## Ga₃PAs₂ [No. 186]
PBEsol results
unit-cell edge length a: 3.936 angstrom
lattice parameter c: 19.47 angstrom
ρ: 4.958 g/cm3
mean nearest-neighbour (NN) spacing: 2.401 angstrom

## ordered SnS₁.₅Se₀.₅ [No. 156], ε_biax = +1% in the (0001) plane
optB88-vdW results
effective mass of electrons: 0.36 m0

## β-tin-type InSb [No. 119], ε_biax = -0.5% in the (001) plane
PBEsol results
volume: 26.6 Å³ per atom
measured: unstrained InSb (F-43m): volume 33.98 Å³/atom (diffraction)

## rutile SnO₂
RPBE results
volume: 12.8 Å³ per atom
measured: volume 11.91 Å³/atom (diffraction)

## MgSiN₂ [No. 187]
LDA results
DOS at EF: 0.599 states/eV per atom
Fermi-surface average of vF: 1.835 10⁵ m/s

## C [No. 227], ε_biax = -0.75% in the (111) plane
AIREBO (force field) results
volume: 5.5 Å³ per atom
measured: unstrained C (Fd-3m): volume 5.67 Å³/atom (diffraction)

## CuAl2-type CrSb2 [I4/mcm], spins ferromagnetic
LDA results
density of states within about 0.4 eV of the Fermi energy: 0.660 states/eV per atom
spin polarisation in the vicinity of the Fermi level: 20.51 %
maximum local spin moment: 2.306 Bohr magnetons
measured: CrSb2 (marcasite/loellingite type, Pnnm): ordered moment 1.94 μB (for Cr, 4 K, neutron diffraction)

## Ti₂VTa₂C₅ [No. 166], ε_biax = -0.75% in the (0001) plane
PET-MAD-S 1.6 (machine-learned potential) results
volume: 10.2 Å³ per atom